Simulation summary

TM run on Rb2MoWCl12 (R-3m, no. 166) (remark: doubtful: the average over energy may be far from the value at the Fermi level itself, and can even change the other way) finished: D(E) averaged from about 0.4 eV below to about 0.4 eV above EF = 0.492 states/eV per atom
HSE06+D3(BJ) run on Cu3Nb2S8 (P-3m1, no. 164) finished: theoretical VBM–CBM gap = 1.0 eV
MACE-MPA-0 (machine-learned potential) run on Cu5Ir (P4/mmm, no. 123) finished: minimum optical phonon frequency ω_min at the Γ point (imaginary modes negative) = 69.46 cm-1
LDA run on Hf5Hg4Al (P4/mmm, no. 123) finished: enthalpy of formation = -0.3 eV atom⁻¹
HSE03 run on AuCu3-type PuAl3 finished: theoretical VBM–CBM gap = 0.0 eV
EV93 run on carbon ditelluride (CTe2) (Ibam, no. 72), at 6 GPa finished: theoretical VBM–CBM gap = 0.0 eV
r2SCAN run on Si2CN4 (Aea2), +1% uniaxial strain along [010] finished: E(ε) − E(0) = 1.612 meV per atom, uniaxial tensile stress (negative in compression) = 3.936 GPa
PBEsol run on MgTiHgGa (Pmmm, no. 47) finished: isotropic aggregate VS = 2.474 km/s, elastic Debye temperature θD = 316.3 K
PET-MAD-S 1.6 (machine-learned potential) run on hexagonal WSi2 (P6222), +1.6% uniaxial strain along [1-100] finished: average volume per atom = 13 Å³/atom [expt.: unstrained WSi2 (I4/mmm): volume 13.48 Å³/atom (diffraction)]
PBEsol run on Rh3GaGe2 (P6/mmm, no. 191) finished: D(E) averaged from about 0.2 eV below to about 0.2 eV above EF = 0.402 states/eV per atom, Voigt–Reuss–Hill shear modulus = 82.39 GPa, E_Hill = 213.4 GPa, elastic tensor component C11 = 280.5 GPa, elastic tensor component C12 = 117.7 GPa, elastic tensor component C13 = 111.2 GPa
PBEsol+SOC run on FePt6Ni (P4/mmm), -1% biaxial strain in the (001) plane finished: theoretical VBM–CBM gap = 0.0 eV
MACE-MPA-0 (machine-learned potential) run on Rh5Ge (C2/m, no. 12), +3% biaxial strain in the (001) plane finished: average volume per atom = 15 Å³/atom
PBEsol run on Hg4Zn4SeSTe6 (P1, no. 1) finished: average volume per atom = 29 Å³/atom
r2SCAN+D3(BJ) run on MgAu2F12 (P-4m2, no. 115), at 0.5 GPa finished: theoretical Eg^dir = 1.730 eV
PET-OMat-S (machine-learned potential) run on Zr12ScAl5N6 (P-62m, no. 189) finished: Voigt–Reuss–Hill shear modulus = 75.51 GPa, E_Hill = 187.6 GPa, elastic tensor component C11 = 230.4 GPa, elastic tensor component C12 = 77.90 GPa, elastic tensor component C13 = 70.93 GPa, elastic tensor component C33 = 195.9 GPa
PBEsol run on Fe3Co4Ni5 (P4/mmm) finished: D(E) averaged from about 0.4 eV below to about 0.4 eV above EF = 0.953 states/eV per atom, spin polarization near the Fermi level = -41.06 %, largest on-site spin moment = 2.787 Bohr magnetons